DFT results

[DFT-PBE] PbTiO2S (space group P4mm), at 10 GPa (remark: doubtful): orientationally averaged electronic relative permittivity εr,∞ = 10.05
[DFT-PBE] DyFeNi4 (space group P-6m2): computed band gap = 0.00 eV
[PET-OMAD-S+D3(BJ) (machine-learned potential)] AlB5N6 (space group P-6m2): E_form = -0.81 eV per atom
[DFT-PBEsol] orthorhombic lanthanum dititanate (space group Cmc2_1): lattice parameter along the a axis = 3.895 angstrom, lattice constant b = 25.43 angstrom, lattice parameter c = 5.524 angstrom, ρ_calc = 5.894 g/cc, nearest-neighbor distance averaged over all atoms = 1.973 angstrom; vs measured: La2Ti2O7 (monoclinic layered perovskite, P21): density 5.78 g/cm³ (theoretical density from unit cell)
[RPBE] AlFeLa2O6 (space group P4/mmm), at 6 GPa (remark: doubtful): magnetization M = 0.26 μB per atom
[PET-MAD-S 1.6 (machine-learned potential)] CdS3SeZn3 (space group Cm): E_form = -0.93 eV per atom
[r2SCAN+rVV10] Cd2FN (space group P-3m1), on the lattice of Ca2NF: mean density of states in a window of roughly ±0.2 eV centred on EF = 0.162 states/eV per atom, average Fermi velocity = 1.968 10⁵ m/s
[DFT-HSE06] AlLaO6Sc2 (space group R3): computed band gap = 5.84 eV
[rSCAN] HfN2Zr (space group P4mm), +2% biaxial strain in the (001) plane (remark: doubtful): mean density of states in a window of roughly ±0.4 eV centred on EF = 0.308 states/eV per atom
[DFT-PBEsol] LaSc2N3 (space group P-3m1): elastic stiffness c44 = 115.6 GPa
[PBE0@PBE] Li2BiNbO6 (space group R-3): computed band gap = 3.39 eV
[DFT-PBEsol] rutile nickel fluoride (space group P4_2/mnm), -0.8% biaxial strain in the (001) plane: atomic volume = 10.8 A^3/atom; vs measured: unstrained NiF2 (P42/mnm): volume 11.12 Å³/atom (diffraction)
[DFT-HSE06] tin disulfide, atomically thin sheet: IP = 7.37 eV
[DFT-PBEsol] rutile VO2 (space group P42/mnm): spin polarization ratio near the Fermi energy = 82.74 %
[DFT-r2SCAN] InZnSiN3 (space group Cc), -1.2% biaxial strain in the (001) plane: atomic volume = 11.7 A^3/atom
[PET-OMat-S (machine-learned potential)] FeCl2 (space group P42/mnm), -1.6% biaxial strain in the (001) plane (remark: not the ground state): atomic volume = 20.8 A^3/atom; vs measured: unstrained FeCl2 (R-3m): volume 21.91 Å³/atom (diffraction)
[PET-MAD-S 1.6 (machine-learned potential)] rock-salt ScS (space group Fm-3m) (remark: without LO-TO splitting): highest optical phonon frequency at Γ = 324 cm^-1
[PBE+D3(BJ)] O3PbV (space group P4mm), spins ferromagnetic: lattice parameter along the a axis = 3.787 angstrom, lattice parameter c = 4.778 angstrom, ρ_calc = 7.417 g/cc, nearest-neighbor distance averaged over all atoms = 1.943 angstrom; vs measured: O3PbV (tetragonal, P4mm): a = 3.8, c = 4.67 Å
[DFT-PBE] AsLi2NbO6 (space group R3): E_form = -1.95 eV per atom
[DFT-PBEsol] BiO6Ru2Ti (space group R3), +3% biaxial strain in the (11-20) plane: atomic volume = 11.7 A^3/atom
[DFT-PBE] Ba2HgO4Zn (space group P2): lattice parameter along the a axis = 7.236 angstrom, lattice constant b = 6.038 angstrom, lattice parameter c = 10.47 angstrom, ρ_calc = 6.581 g/cc, nearest-neighbor distance averaged over all atoms = 2.154 angstrom, angle between the a and c axes of the conventional cell = 90.20 degrees
[DFT-PBE] S5SbTa (space group Pm) (remark: doubtful): average electron effective mass = 0.55 m0
[DFT-PBEsol] manganese sulfide (space group Cmc2_1), +1.5% uniaxial strain along [100]: largest on-site spin moment = 3.789 Bohr magnetons, elastic strain energy = 0.592 meV atom⁻¹, applied uniaxial stress (σ > 0 for tension) = 0.766 GPa; vs measured: unstrained MnS (α, Fm-3m): ordered moment 5 μB (for Mn, low temperature, neutron diffraction)
[PBE+SOC] InBPAs (space group P3m1) (remark: doubtful: it includes the strain energy of another functional's geometry): E_form = 0.12 eV per atom
[DFT-PBE] Sn2ScNbO6 (space group P4/mmm): E_form = -2.18 eV per atom
[DFT (LDA)] orthorhombic CaHfO3 (space group Pnma): average electron effective mass = 0.79 m0
[DFT-PBEsol] Ge2O6SnZr (space group R3m), +2% biaxial strain in the (10-10) plane, other dimensions held: computed band gap = 2.06 eV
[DFT-PBE] AsMgNa (space group P4/nmm), +2.4% biaxial strain in the (001) plane: elastic strain energy = 4.993 meV atom⁻¹, mean in-plane normal stress in the tension-positive convention = 1.472 GPa
[DFT-PBE] BaBi2CaGa2 (space group P2/m), +1.2% uniaxial strain along [100]: mean density of states in a window of roughly ±0.2 eV centred on EF = 0.356 states/eV per atom
[DFT-PBE] Fe6Co5Ni (space group Cmmm), +1% biaxial strain in the (100) plane: atomic volume = 11.6 A^3/atom
[DFT-PBEsol] AlCu9IrPt (space group Imm2): mean density of states in a window of roughly ±0.4 eV centred on EF = 0.384 states/eV per atom
[PET-OMAD-S (machine-learned potential)] ClCu2F (space group P4/mmm): atomic volume = 13.5 A^3/atom